At the PBEsol level, TiGeO4 (C2221) (remark: without LO-TO splitting) shows a maximum zone-center phonon frequency (no LO-TO splitting) of 995 cm⁻¹.

At the MACE-MPA-0 (machine-learned potential) level, AuSn (No. 191) (remark: doubtful: it relaxed to a cell whose proportions differ from the given one's by over 8%; without LO-TO splitting) shows a maximum zone-center phonon frequency (no LO-TO splitting) of 116 cm⁻¹.

According to PBEsol, KBa2TlI6 (No. 146) (remark: without LO-TO splitting) has a maximum zone-center phonon frequency (no LO-TO splitting) of 104 cm⁻¹.

According to PBEsol, TaNbRh4Al6 (I4/mmm) (remark: without LO-TO splitting) has a maximum zone-center phonon frequency (no LO-TO splitting) of 399 cm⁻¹.

At the LDA level, InTe (No. 225) (remark: without LO-TO splitting) shows a maximum zone-center phonon frequency (no LO-TO splitting) of 93 cm⁻¹.

According to MACE-MPA-0 (machine-learned potential), TiZrCrRu (No. 99) (remark: without LO-TO splitting) has a maximum zone-center phonon frequency (no LO-TO splitting) of 249 cm⁻¹.

According to SevenNet-0 (machine-learned potential), Mg7ZnSn4 (P-43m) (remark: without LO-TO splitting) has a maximum zone-center phonon frequency (no LO-TO splitting) of 218 cm⁻¹.

According to PBEsol, InScO3 (No. 155) (remark: without LO-TO splitting) has a maximum zone-center phonon frequency (no LO-TO splitting) of 611 cm⁻¹.

According to SevenNet-0 (machine-learned potential), CsKH2 (No. 160) (remark: without LO-TO splitting) has a maximum zone-center phonon frequency (no LO-TO splitting) of 654 cm⁻¹.

According to r2SCAN+rVV10, Hf3PtS3Se5 (No. 156) (+2% (0001) biaxial strain) (remark: without LO-TO splitting) has a maximum zone-center phonon frequency (no LO-TO splitting) of 311 cm⁻¹.

At the r2SCAN level, Pb3ZnSeTe3 (No. 8) (remark: without LO-TO splitting) shows a maximum zone-center phonon frequency (no LO-TO splitting) of 205 cm⁻¹.

According to PBEsol, Pd2In3 (No. 164) (uniaxial strain ∥ [0001]: -1.2%) (remark: doubtful: the k-mesh, or the interpolation on it, may be too coarse; without LO-TO splitting) has a maximum zone-center phonon frequency (no LO-TO splitting) of 191 cm⁻¹.

According to r2SCAN, Cs2MgC2O6 (R-3m) (remark: without LO-TO splitting) has a maximum zone-center phonon frequency (no LO-TO splitting) of 1417 cm⁻¹.

According to PBEsol, CdMg2STe2 (C222) (remark: without LO-TO splitting) has a maximum zone-center phonon frequency (no LO-TO splitting) of 300 cm⁻¹.

At the PET-MAD-S 1.6 (machine-learned potential) level, VMo2NbC4 (No. 65) (remark: without LO-TO splitting) shows a maximum zone-center phonon frequency (no LO-TO splitting) of 623 cm⁻¹.

According to r2SCAN, Mg4RhCu (No. 97) (shear strain of +2.25% between the [110] and [001] directions) (remark: without LO-TO splitting) has a maximum zone-center phonon frequency (no LO-TO splitting) of 290 cm⁻¹.

At the rVV10 level, YHBrI (No. 186) (under 3 GPa) (remark: without LO-TO splitting) shows a maximum zone-center phonon frequency (no LO-TO splitting) of 1061 cm⁻¹.

According to HSE06, LiLu2RuO6 (No. 14) (uniaxial strain ∥ [010]: -1.6%) (remark: without LO-TO splitting) has a maximum zone-center phonon frequency (no LO-TO splitting) of 720 cm⁻¹.

At the r2SCAN level, BeGaAlSe4 (No. 82) (+1.6% (001) biaxial strain) (remark: without LO-TO splitting) shows a maximum zone-center phonon frequency (no LO-TO splitting) of 478 cm⁻¹.

At the PBEsol level, Sc3In3ZrSe8 (No. 166) (remark: without LO-TO splitting) shows a maximum zone-center phonon frequency (no LO-TO splitting) of 272 cm⁻¹.

According to r2SCAN, Hg3Zn2Te5 (I-4m2) (-1.2% uniaxial strain along [001]) (remark: without LO-TO splitting) has a maximum zone-center phonon frequency (no LO-TO splitting) of 178 cm⁻¹.

At the PET-OMAD-S (machine-learned potential) level, BaScAgSe3 (No. 63) (remark: without LO-TO splitting) shows a maximum zone-center phonon frequency (no LO-TO splitting) of 221 cm⁻¹.

According to PBEsol, Ba2Sb (No. 225) (remark: without LO-TO splitting) has a maximum zone-center phonon frequency (no LO-TO splitting) of 108 cm⁻¹.

According to PBEsol, FeNiP (P-62m) (+5.4% shear strain between [11-20] and [0001]) (remark: without LO-TO splitting) has a maximum zone-center phonon frequency (no LO-TO splitting) of 460 cm⁻¹.

At the rVV10 level, TiPtSSe3 (No. 6) (biaxially strained by +1.5% in the (100) plane, cell otherwise fixed) (remark: without LO-TO splitting) shows a maximum zone-center phonon frequency (no LO-TO splitting) of 387 cm⁻¹.

According to r2SCAN, KScMnCl6 (No. 149) (remark: without LO-TO splitting) has a maximum zone-center phonon frequency (no LO-TO splitting) of 314 cm⁻¹.

According to HISS, B2 CoAl (shear strain of +3.6% between the [110] and [001] directions) (remark: without LO-TO splitting) has a maximum zone-center phonon frequency (no LO-TO splitting) of 381 cm⁻¹.

According to rVV10, BaSeSO6 (No. 146) (+1.6% (0001) biaxial strain) (remark: without LO-TO splitting) has a maximum zone-center phonon frequency (no LO-TO splitting) of 1165 cm⁻¹.

At the BEEF-vdW level, VIr2Rh (No. 123) (biaxially strained by +2% in the (110) plane, cell otherwise fixed) (remark: without LO-TO splitting) shows a maximum zone-center phonon frequency (no LO-TO splitting) of 194 cm⁻¹.

At the PBEsol level, CN (No. 58) (remark: without LO-TO splitting) shows a maximum zone-center phonon frequency (no LO-TO splitting) of 1328 cm⁻¹. When CN (Pbca) is measured, the highest zone-centre phonon is 2340 cm⁻¹ (20 K, Raman spectroscopy).

At the WC level, Ga2AlBP4 (P3m1) (remark: without LO-TO splitting) shows a maximum zone-center phonon frequency (no LO-TO splitting) of 685 cm⁻¹.

At the PBEsol level, ScPtNiSn (No. 216) (remark: without LO-TO splitting) shows a maximum zone-center phonon frequency (no LO-TO splitting) of 228 cm⁻¹.